{"formula": "AuMg4", "sg": "I4/mmm", "xc": "HSEsol", "remark": "doubtful: it relaxed to a cell whose proportions differ from the given one's by over 8%", "density of states within about 0.2 eV of the Fermi level [states/eV per atom]": 0.283}
{"formula": "trinickel silicide", "sg": "P63/mmc", "xc": "r2SCAN", "density of states within about 0.2 eV of the Fermi level [states/eV per atom]": 0.598, "energy relative to the Pm-3m structure [meV/atom]": 30.64}
{"formula": "VGaRu2", "sg": "P4/mmm", "xc": "r2SCAN+SOC", "density of states within about 0.2 eV of the Fermi level [states/eV per atom]": 0.375}
{"formula": "B2 VRu", "sg": "Pm-3m", "xc": "HSE06", "density of states within about 0.2 eV of the Fermi level [states/eV per atom]": 1.192, "mean Fermi velocity [10⁵ m/s]": 3.981}
{"formula": "La2PdCuGe2", "sg": "P-6m2", "case": "at 1.5 GPa", "xc": "r2SCAN+SOC", "density of states within about 0.2 eV of the Fermi level [states/eV per atom]": 0.510}
{"formula": "RhSn2", "sg": "I4/mcm", "case": "+2% biaxial strain in the (110) plane", "xc": "HSE06", "density of states within about 0.2 eV of the Fermi level [states/eV per atom]": 0.312, "energy relative to the unstrained cell [meV/atom]": 10.85, "mean in-plane stress, positive in tension [GPa]": 4.226}
{"formula": "W5Nb4", "sg": "C2/m", "xc": "BEEF-vdW", "density of states within about 0.2 eV of the Fermi level [states/eV per atom]": 0.559}
{"formula": "NbFePt2", "sg": "P4/mmm", "xc": "r2SCAN+SOC", "density of states within about 0.2 eV of the Fermi level [states/eV per atom]": 0.859, "largest spin moment on one atom [μB]": 2.550, "largest orbital moment on one atom, in size [μB]": 0.060}
{"formula": "YRh2Sn", "sg": "I4/mmm", "xc": "r2SCAN", "density of states within about 0.2 eV of the Fermi level [states/eV per atom]": 0.370, "mean Fermi velocity [10⁵ m/s]": 5.762}
{"formula": "V3B4", "sg": "Immm", "xc": "PBEsol", "density of states within about 0.2 eV of the Fermi level [states/eV per atom]": 0.402}
{"formula": "In4BSb5", "sg": "Imm2", "case": "+1% biaxial strain in the (001) plane, other dimensions held", "xc": "HSE03", "density of states within about 0.2 eV of the Fermi level [states/eV per atom]": 0.016, "energy relative to the unstrained cell [meV/atom]": 2.056, "mean in-plane stress, positive in tension [GPa]": 1.036}
{"formula": "CdZrCu4", "sg": "F-43m", "xc": "PBEsol", "density of states within about 0.2 eV of the Fermi level [states/eV per atom]": 0.221, "shear modulus (Hill average) [GPa]": 70.19, "Young's modulus (Hill average) [GPa]": 181.7, "elastic constant C11 [GPa]": 221.6, "elastic constant C12 [GPa]": 110.1, "elastic constant C44 [GPa]": 81.88}
{"formula": "HfZrPt2Ga4", "sg": "Amm2", "case": "at 12 GPa", "xc": "r2SCAN-L", "density of states within about 0.2 eV of the Fermi level [states/eV per atom]": 0.342}
{"formula": "YAuIn", "sg": "P-62m", "xc": "LDA (VWN)", "density of states within about 0.2 eV of the Fermi level [states/eV per atom]": 0.376}
{"formula": "CuAl2-type iron digermanide", "case": "+0.8% biaxial strain in the (110) plane", "xc": "OFR2", "density of states within about 0.2 eV of the Fermi level [states/eV per atom]": 0.423, "spin polarisation near the Fermi level [%]": -0.61, "largest spin moment on one atom [μB]": 1.564, "experiment": "unstrained FeGe2 (I4/mcm): ordered moment 1.2 μB (for Fe)"}
{"formula": "VTi3C4", "sg": "I4/mmm", "xc": "r2SCAN", "density of states within about 0.2 eV of the Fermi level [states/eV per atom]": 0.300}
{"formula": "Nb2TiC3", "sg": "Immm", "xc": "SOGGA", "density of states within about 0.2 eV of the Fermi level [states/eV per atom]": 0.324}
{"formula": "Ba2TiMnSe6", "sg": "P-3m1", "case": "+1.5% biaxial strain in the (0001) plane", "xc": "HSE06", "remark": "not the ground state", "density of states within about 0.2 eV of the Fermi level [states/eV per atom]": 0.100, "spin polarisation near the Fermi level [%]": 88.07, "largest spin moment on one atom [μB]": 3.702, "energy relative to the unstrained cell [meV/atom]": 2.895, "mean in-plane stress, positive in tension [GPa]": 1.214}
{"formula": "MoNiSn", "sg": "P63/mmc", "xc": "r2SCAN-L", "density of states within about 0.2 eV of the Fermi level [states/eV per atom]": 1.219}
{"formula": "ScCuIn", "sg": "P63/mmc", "xc": "HSE06", "density of states within about 0.2 eV of the Fermi level [states/eV per atom]": 0.540, "shear modulus (Hill average) [GPa]": 49.03, "Young's modulus (Hill average) [GPa]": 122.9, "elastic constant C11 [GPa]": 168.6, "elastic constant C12 [GPa]": 69.73, "elastic constant C13 [GPa]": 43.93}
{"formula": "Sc2Ru3In", "sg": "Cmmm", "xc": "OFR2", "density of states within about 0.2 eV of the Fermi level [states/eV per atom]": 0.987}
{"formula": "Sn7C", "sg": "Pm", "case": "+5.4% shear strain between [001] and [010]", "xc": "OFR2", "density of states within about 0.2 eV of the Fermi level [states/eV per atom]": 0.233}
{"formula": "niobium monotelluride", "sg": "P63/mmc", "xc": "HSE06", "density of states within about 0.2 eV of the Fermi level [states/eV per atom]": 0.566, "mean Fermi velocity [10⁵ m/s]": 5.490}
{"formula": "NbMoAg2Al4", "sg": "P-4m2", "case": "on the lattice of NbMoCu2Al4", "xc": "HSE06", "density of states within about 0.2 eV of the Fermi level [states/eV per atom]": 0.367}
{"formula": "RhNiAg4", "sg": "Pmmm", "case": "on the lattice of RhPdAg4", "xc": "optB86b-vdW", "density of states within about 0.2 eV of the Fermi level [states/eV per atom]": 0.830, "largest spin moment on one atom [μB]": 0.496}
{"formula": "indium monotelluride", "sg": "Fm-3m", "xc": "PBEsol", "density of states within about 0.2 eV of the Fermi level [states/eV per atom]": 0.461, "mean Fermi velocity [10⁵ m/s]": 10.11}
{"formula": "MgHg3RhNi", "sg": "C2/m", "case": "at 8 GPa", "xc": "PBEsol", "density of states within about 0.2 eV of the Fermi level [states/eV per atom]": 0.413}
{"formula": "Au2Sn", "sg": "I4/mmm", "xc": "r2SCAN", "density of states within about 0.2 eV of the Fermi level [states/eV per atom]": 0.306, "Drude plasma energy (mean over directions) [eV]": 7.478, "Drude plasma energy (in the basal plane) [eV]": 7.993, "Drude plasma energy (along c) [eV]": 6.321, "resistivity times mean free path, ρλ (mean over directions) [10⁻¹⁶ Ω m²]": 11.33, "resistivity times mean free path, ρλ (in the basal plane) [10⁻¹⁶ Ω m²]": 10.13}
{"formula": "Mo", "sg": "Im-3m", "xc": "LDA", "density of states within about 0.2 eV of the Fermi level [states/eV per atom]": 0.626, "mean Fermi velocity [10⁵ m/s]": 8.136, "Drude plasma energy (mean over directions) [eV]": 9.101, "resistivity times mean free path, ρλ (mean over directions) [10⁻¹⁶ Ω m²]": 5.626, "experiment": "plasma energy 7.2 eV (295 K, Drude fit); Mo (Im-3m): product of resistivity and mean free path 7.7 10⁻¹⁶ Ω m² (film, 295 K, by Fuchs' model, Fuchs-Sondheimer fit of resistivity against thickness)"}
{"formula": "BaMgZnAl", "sg": "F-43m", "case": "at 1.5 GPa", "xc": "r2SCAN+D4", "density of states within about 0.2 eV of the Fermi level [states/eV per atom]": 0.424, "mean Fermi velocity [10⁵ m/s]": 7.326}
{"formula": "Sc3RuGaAl2Ge2", "sg": "Amm2", "xc": "rSCAN", "density of states within about 0.2 eV of the Fermi level [states/eV per atom]": 0.232}
{"formula": "Ti3WRu4", "sg": "P4/mmm", "xc": "optB88-vdW", "density of states within about 0.2 eV of the Fermi level [states/eV per atom]": 0.624}